Calculated properties

| Crystal | Symmetry | lab value | Theory | Formation energy from the elements [eV per atom] |
|---|---|---|---|---|
| PtBe4Al | P-6m2 | - | r²SCAN | -0.3 |
| Ga$_5$AsN$_6$ | Cmc2$_1$ | - | r2SCAN+rVV10 | -0.5 |
| ThBiSb | I4/mmm | - | r2SCAN+rVV10 | -0.8 |
| BiAlSe$_2$ | R$\bar{3}$m | - | r2SCAN+rVV10 | -0.7 |
| GeS$_2$ | Ibam | GeS2 (P21/c): formation enthalpy = -125 kJ/mol, or -0.431 eV per atom (at 298 K, by fluorine bomb calorimetry) | HSE06+D3 | -0.4 |
| YMg$_7$Al$_{13}$C$_{14}$ | P1 | - | r2SCANh | -0.2 |
| Nb$_4$VO$_5$ | P4mm | - | r2SCAN+U | -2.2 |
| Cs$_3$As$_9$P$_2$ | Pbcn | - | r2SCAN+rVV10 | -0.3 |